Calculated properties

Compound & Symmetry & System & Theory & Remark & Result & lab value \\
\hline
InAl$_4$Sb$_5$ & R3m, #160 & - & PET-OMat-S (machine-learned potential) & - & shear modulus (Hill average) 24.78 GPa; Young's modulus (Hill average) 62.86 GPa; elastic constant C11 82.08 GPa; elastic constant C12 29.11 GPa; elastic constant C13 23.51 GPa; elastic constant C33 91.10 GPa & - \\
BeMg3Te4 & I-42m & - & MS-B86bl & - & calculated smallest direct gap 2.892 eV & - \\
orthorhombic mercury monoxide & - & +3.38% shear, axes [100] and [001] & r2SCAN+D3(BJ) & - & lowest optical phonon at the zone centre (negative if imaginary) 36.26 cm⁻¹ & - \\
NaTaAs$_2$ & I-42d, #122 & - & HSEsol & - & volume 28.6 Å³ per atom & - \\
Y$_3$AgAu$_2$Cu$_3$In$_3$ & Imm2, #44 & - & HSE & - & formation energy -0.53 eV per atom & - \\
AgAl$_5$ & P-1, #2 & - & EAM (force field) & - & lowest optical phonon at the zone centre (negative if imaginary) 78.19 cm⁻¹ & - \\
lithium aluminum disulfide & P-3m1, #164 & - & PET-OMAD-S (machine-learned potential) & without LO-TO splitting & highest zone-center phonon frequency 489 cm⁻¹ & - \\
bixbyite-type aluminum(III) oxide & - & - & MGGAC & - & calculated smallest direct gap 6.820 eV & Al2O3 (R-3c): band gap = 8.8 eV \\
WSO$_2$ & Cmmm, #65 & - & HSE & doubtful: the cell and its end members may not have kept one structure & energy of mixing from WO3 and WS3 in the P6/mmm structure 287.7 meV/atom & - \\
Hf$_8$AlPb$_3$ & P422, #89 & - & PET-OMat-S (machine-learned potential) & - & formation energy -0.05 eV per atom & - \\
emplectite (CuBiS$_2$) & - & - & r²SCAN & - & lowest optical phonon at the zone centre (negative if imaginary) 26.54 cm⁻¹; mean lattice thermal conductivity at 300 K 2.773 W/(m K); mean lattice thermal conductivity at 300 K with a single isotope of each element 2.776 W/(m K) & thermal conductivity = 0.5 W/(m K) (300 K) \\
La$_2$SbTe & P4/mmm, #123 & - & HISS+SOC & - & density of states within about 0.2 eV of the Fermi level 0.326 states/eV per atom; mean Fermi velocity 8.252 10⁵ m/s & - \\
Y3Co2Ga & P4/mmm & -0.75% biaxial strain in the (001) plane & LDA & - & density of states within about 0.2 eV of the Fermi level 0.670 states/eV per atom; spin polarisation near the Fermi level 3.96 %; largest spin moment on one atom 0.548 μB & - \\
Ca$_4$As$_2$ClI & R-3m, #166 & - & PET-OMat-S (machine-learned potential) & - & shear modulus (Hill average) 15.88 GPa; Young's modulus (Hill average) 40.57 GPa; elastic constant C11 62.97 GPa; elastic constant C12 22.25 GPa; elastic constant C13 16.13 GPa; elastic constant C33 44.51 GPa & - \\
Cd$_3$SeTe$_2$ & P-3m1, #164 & - & LDA & - & density of states within about 0.2 eV of the Fermi level 0.410 states/eV per atom & - \\
SnSbAsO$_6$ & P312, #149 & - & HISS & - & calculated band gap 3.48 eV & - \\